crystal  space group  case  expt.  method  remark  theoretical Eg^dir [eV]
GeHfO4  P-421m, #113  -  -  r2SCAN  -  3.251
ordered InP0.6As0.4  Cm, #8  -1.5% uniaxial strain along [001]  InP0.6As0.4 (alloy, F-43m): band gap 0.93 eV (film, 4 K, photoluminescence)  PBEsol  doubtful: the gap is so narrow that the bands may be crossed or inverted  0.098